Simulation summary

gadolinium zirconate (Gd2Zr2O7) (space group Fd-3m, No. 227), (331) slab | DFT-r2SCAN | surface energy per unit area 1.23 J m-2
Mn7CdO12 (space group Im-3, No. 204), (310) slab | DFT-r2SCAN | surface energy per unit area 1.16 J m-2
Ta3PrO9 (space group P21/m, No. 11) | DFT-HSE06 (remark: 4f levels left out) | calculated direct gap E_g^dir 4.92 eV | calculated band gap in the presence of spin-orbit coupling 4.68 eV
SnCoZr (space group P-62m, No. 189) | DFT-r2SCAN | formation energy -0.44 eV per atom
α-calcium pentafluoroaluminate | DFT-r2SCAN | mean atomic volume 13.1 A^3/atom [experiment: volume 13.09 Å³/atom (diffraction)]
Zn2TeS (space group P-4m2) | r2SCAN+rVV10 | mass density 5.13 g/cc | formation energy ΔE_cp relative to the most competing phases 66 meV atom⁻¹ | E_coh 2.92 eV per atom
CuGeAsS (space group Pmn21, No. 31), (010) slab | r2SCAN+rVV10 | E_vac − E_VBM 4.63 eV
Ca5Ga2As6 (space group Pbam) | DFT-HSE06 | calculated direct gap E_g^dir 0.71 eV